Relaxed structures from a DFT study of interstitial P in AlAs (F-43m)

They can include metastable forms and reference structures, such as a clean host or a free molecule. Learned potentials proposed many of the starting structures, and made any amorphous part.

A periodic cell (Al27As27P, charge +3), relaxed in r2SCAN with forces of up to 0.14 eV/Å left:
55
Lattice="-8.5181 0 8.5181 0 8.5181 8.5181 -8.5181 8.5181 0" pbc="T T T"
Al -0.051 2.817 2.821
Al -2.857 5.639 2.872
Al -5.859 8.49 2.863
As -9.995 9.925 4.235
As -4.333 4.253 4.251
As -7.165 7.086 4.282
Al -2.854 2.869 5.636
Al -5.699 5.689 5.672
Al -0.06 5.67 5.676
Al -2.856 8.484 5.714
Al -8.554 8.556 5.652
Al -5.78 11.402 5.699
As -9.892 7.022 7.015
As -7.173 4.304 7.064
As -4.331 7.11 7.107
As -12.824 9.928 7.083
As -7.152 9.934 7.109
As -10.005 12.792 7.076
Al -11.309 8.342 8.35
Al -8.554 11.425 8.45
Al -5.89 2.874 8.47
Al -2.853 5.711 8.479
Al -5.73 8.531 8.532
Al -0.05 8.527 8.532
Al -2.909 11.35 8.526
Al -5.78 14.171 8.467
Al -8.561 5.659 8.556
As -9.991 4.243 9.926
As -12.829 7.084 9.932
As -7.156 7.105 9.932
P -15.689 9.936 9.935
As -9.984 9.924 9.921
As -4.319 9.939 9.94
As -12.636 9.953 9.922
As -12.827 12.786 9.937
As -7.157 12.775 9.947
As -9.993 15.633 9.948
Al -2.91 8.52 11.349
Al -5.732 11.345 11.345
Al -8.551 14.231 11.324
Al -5.788 5.688 11.41
Al -8.562 8.45 11.429
Al -11.302 11.525 11.539
As -10.006 7.078 12.797
As -12.831 9.939 12.79
As -7.158 9.951 12.778
As -15.702 12.764 12.771
As -12.83 15.613 12.774
As -9.888 12.868 12.858
Al -5.786 8.459 14.179
Al -8.559 11.323 14.224
Al -11.445 14.199 14.198
As -9.99 9.954 15.632
As -12.825 12.776 15.615
As -15.701 15.616 15.621

A periodic cell (Al64As64P, charge +3), relaxed in r2SCAN:
129
Lattice="-11.3574 0 11.3574 0 11.3574 11.3574 -11.3574 11.3574 0" pbc="T T T"
Al -2.846 2.838 0.008
Al -11.354 11.374 0.024
Al -2.845 0.005 2.845
Al -11.354 14.178 2.826
Al -2.834 5.665 2.852
Al -5.641 8.489 2.877
Al -8.66 11.324 2.881
As -4.26 4.255 4.259
As -7.1 7.097 4.261
As -9.97 9.909 4.305
As -12.769 12.777 4.252
Al -2.835 2.845 5.672
Al -11.336 5.687 5.686
Al -5.666 5.673 5.679
Al -0.018 5.685 5.694
Al -14.186 8.535 5.679
Al -8.492 8.514 5.697
Al -2.819 8.493 5.707
Al -5.64 11.329 5.718
Al -11.366 11.379 5.693
Al -8.561 14.251 5.707
As -7.103 4.257 7.1
As -9.922 7.111 7.106
As -4.266 7.1 7.106
As -12.754 9.94 7.099
As -7.1 9.95 7.113
As -15.617 12.776 7.098
As -9.93 12.78 7.105
As -12.777 15.61 7.103
Al -5.64 2.877 8.496
Al -14.191 5.674 8.536
Al -8.491 5.702 8.509
Al -2.817 5.701 8.501
Al -11.338 8.529 8.528
Al -5.664 8.527 8.531
Al -0.016 8.506 8.514
Al -2.83 11.349 8.538
Al -14.152 11.384 8.484
Al -8.512 11.372 8.539
Al -11.352 14.207 8.526
Al -5.68 14.198 8.54
Al -8.531 17.034 8.525
As -15.504 9.838 9.839
As -9.986 4.317 9.892
As -12.758 7.098 9.936
As -9.931 9.946 9.95
As -18.457 12.774 9.941
As -15.611 15.648 9.919
As -9.934 15.615 9.947
As -12.776 18.459 9.95
As -7.098 7.111 9.954
As -4.258 9.947 9.951
As -12.775 12.781 9.958
As -7.095 12.783 9.951
Al -16.922 11.175 11.186
Al -8.687 2.894 11.309
Al -5.638 5.713 11.334
Al -14.174 14.266 11.306
Al -8.564 19.853 11.311
Al -11.374 5.694 11.381
Al -14.155 8.478 11.386
Al -8.512 8.535 11.376
Al -2.83 8.534 11.357
Al -11.339 11.368 11.372
Al -5.676 11.366 11.37
Al -8.513 14.199 11.366
Al -11.35 17.037 11.353
Al -5.683 17.025 11.364
As -12.77 4.248 12.778
As -15.614 7.09 12.778
As -9.932 7.099 12.78
As -18.455 9.938 12.777
As -12.774 9.947 12.78
As -7.095 9.948 12.787
P -21.301 12.782 12.777
As -18.264 12.797 12.762
As -15.614 12.772 12.782
As -9.927 12.781 12.787
As -4.256 12.78 12.784
As -18.457 15.62 12.787
As -12.77 15.614 12.791
As -7.095 15.616 12.784
As -15.613 18.473 12.792
As -9.933 18.46 12.788
As -12.769 21.311 12.79
Al -11.353 8.518 14.215
Al -5.682 8.536 14.206
Al -8.514 11.359 14.206
Al -11.336 14.194 14.202
Al -5.678 14.192 14.198
Al -8.512 17.028 14.195
Al -14.149 17.087 14.185
Al -11.363 19.876 14.19
Al -8.569 5.701 14.261
Al -14.173 11.293 14.271
Al -16.921 14.38 14.392
As -12.777 7.096 15.617
As -9.936 9.94 15.621
As -18.452 12.784 15.625
As -12.773 12.785 15.62
As -7.097 12.779 15.62
As -21.329 15.609 15.618
As -9.932 15.623 15.624
As -18.451 18.459 15.623
As -12.753 18.475 15.632
As -15.613 21.3 15.625
As -15.613 9.912 15.652
As -15.499 15.726 15.731
Al -8.532 8.518 17.042
Al -11.351 11.344 17.043
Al -5.682 11.361 17.03
Al -8.514 14.191 17.03
Al -14.151 14.177 17.091
Al -17.049 17.079 17.085
As -12.776 9.942 18.463
As -15.611 12.786 18.475
As -9.934 12.784 18.465
As -18.45 15.619 18.465
As -12.756 15.632 18.471
As -21.297 18.455 18.461
As -15.587 18.463 18.463
As -18.452 21.297 18.46
Al -17.052 19.839 19.844
Al -8.57 11.299 19.859
Al -11.373 14.182 19.871
As -12.768 12.784 21.313
As -15.613 15.62 21.303
As -18.453 18.456 21.3
As -21.329 21.299 21.307

A periodic cell (Al27As27P, charge +2, atomic moments summing to 0.5 μB), relaxed in r2SCAN with forces of up to 0.14 eV/Å left:
55
Lattice="-8.5181 0 8.5181 0 8.5181 8.5181 -8.5181 8.5181 0" pbc="T T T"
Al -0.078 2.82 2.819
Al -2.873 5.693 2.854
Al -5.891 8.514 2.89
As -4.324 4.281 4.231
As -10.001 9.915 4.228
As -7.182 7.072 4.303
Al -2.867 2.866 5.606
Al -5.709 5.666 5.687
Al -0.063 5.689 5.668
Al -2.874 8.478 5.729
Al -8.567 8.551 5.671
Al -5.777 11.408 5.736
As -9.922 7.049 7.047
As -12.825 9.932 7.001
As -7.16 4.261 7.089
As -4.318 7.071 7.124
As -7.131 9.919 7.117
As -9.981 12.768 7.06
Al -11.314 8.458 8.371
Al -5.852 2.785 8.472
Al -8.558 5.656 8.539
Al -2.846 5.652 8.481
Al -5.718 8.505 8.539
Al -0.075 8.523 8.532
Al -8.511 11.413 8.462
Al -2.911 11.369 8.528
Al -5.764 14.235 8.48
As -10.002 4.27 9.931
As -7.131 7.066 9.936
As -12.832 7.15 9.935
P -15.755 9.928 9.946
As -9.896 9.944 9.903
As -4.314 9.94 9.936
As -12.818 12.75 9.95
As -7.136 12.812 9.932
As -10.003 15.602 9.938
As -12.719 10.008 9.993
Al -2.911 8.503 11.338
Al -5.726 11.367 11.331
Al -8.562 14.212 11.336
Al -5.772 5.64 11.404
Al -8.531 8.468 11.379
Al -11.273 11.409 11.514
As -9.996 7.115 12.78
As -7.149 9.961 12.752
As -15.71 12.753 12.782
As -9.913 12.834 12.846
As -12.831 15.589 12.754
As -12.863 9.943 12.864
Al -5.764 8.477 14.137
Al -8.554 11.324 14.216
Al -11.431 14.202 14.198
As -10.003 9.961 15.631
As -12.83 12.809 15.633
As -15.696 15.648 15.602

A periodic cell (Al27As27P, charge +3), relaxed in HSE06:
55
Lattice="-8.5181 0 8.5181 0 8.5181 8.5181 -8.5181 8.5181 0" pbc="T T T"
Al -0.048 2.81 2.817
Al -2.861 5.646 2.868
Al -5.872 8.484 2.87
As -4.33 4.252 4.249
As -9.999 9.93 4.236
As -7.176 7.075 4.292
Al -2.858 2.868 5.644
Al -8.553 8.564 5.65
Al -5.69 5.691 5.671
Al -0.056 5.671 5.678
Al -2.862 8.49 5.708
Al -5.777 11.399 5.694
As -7.186 4.318 7.05
As -9.874 7.003 6.995
As -4.328 7.112 7.11
As -12.82 9.93 7.106
As -7.15 9.937 7.111
As -10.007 12.795 7.077
Al -11.298 8.318 8.334
Al -5.909 2.883 8.461
Al -2.859 5.705 8.485
Al -5.728 8.532 8.534
Al -0.044 8.536 8.54
Al -2.906 11.349 8.526
Al -8.56 11.424 8.451
Al -5.777 14.178 8.469
Al -8.56 5.656 8.565
As -9.993 4.242 9.931
As -12.831 7.104 9.933
As -7.152 7.106 9.936
P -15.675 9.94 9.937
As -10.006 9.923 9.917
As -4.316 9.941 9.939
As -12.622 9.954 9.911
As -12.828 12.761 9.937
As -7.154 12.773 9.943
As -9.997 15.637 9.943
Al -2.91 8.522 11.348
Al -5.729 11.344 11.343
Al -8.551 14.233 11.314
Al -5.785 5.679 11.41
Al -8.566 8.45 11.427
Al -11.293 11.536 11.558
As -10.007 7.078 12.798
As -12.834 9.94 12.771
As -7.155 9.948 12.776
As -15.705 12.76 12.771
As -12.833 15.617 12.771
As -9.872 12.884 12.871
Al -5.782 8.461 14.188
Al -8.559 11.314 14.224
Al -11.454 14.197 14.196
As -9.991 9.948 15.634
As -12.827 12.773 15.619
As -15.703 15.621 15.626

A periodic cell (Al27As27P, charge +3), relaxed in DD-RSH-CAM:
55
Lattice="-8.5181 0 8.5181 0 8.5181 8.5181 -8.5181 8.5181 0" pbc="T T T"
Al -0.042 0.019 0.024
Al -0.046 2.808 2.816
Al -2.861 5.646 2.868
Al -5.873 8.484 2.869
As -4.331 4.252 4.249
As -9.999 9.93 4.235
As -7.177 7.075 4.292
Al -2.858 2.868 5.644
Al -5.69 5.691 5.671
Al -0.056 5.671 5.678
Al -2.862 8.49 5.707
Al -8.553 8.564 5.65
Al -5.776 11.399 5.694
As -7.186 4.319 7.05
As -9.873 7.003 6.995
As -4.328 7.113 7.111
As -12.82 9.931 7.106
As -7.15 9.937 7.112
As -10.007 12.795 7.077
Al -11.298 8.318 8.334
Al -5.909 2.882 8.462
Al -2.859 5.704 8.486
Al -5.728 8.532 8.534
Al -2.905 11.349 8.526
Al -8.561 11.422 8.452
Al -5.776 14.177 8.469
Al -8.56 5.656 8.565
As -9.992 4.241 9.931
As -12.831 7.104 9.933
As -7.152 7.106 9.936
P -15.674 9.939 9.937
As -10.007 9.923 9.917
As -4.316 9.941 9.939
As -12.624 9.953 9.912
As -12.828 12.761 9.937
As -7.154 12.773 9.944
As -9.997 15.637 9.943
Al -2.91 8.522 11.348
Al -5.73 11.344 11.343
Al -8.551 14.233 11.314
Al -5.784 5.678 11.409
Al -8.567 8.451 11.425
Al -11.292 11.535 11.557
As -10.007 7.079 12.798
As -12.835 9.94 12.77
As -7.155 9.948 12.775
As -15.705 12.76 12.77
As -12.833 15.618 12.771
As -9.871 12.885 12.872
Al -5.782 8.462 14.188
Al -8.559 11.314 14.224
Al -11.455 14.197 14.196
As -9.991 9.948 15.634
As -12.826 12.773 15.619
As -15.703 15.621 15.626
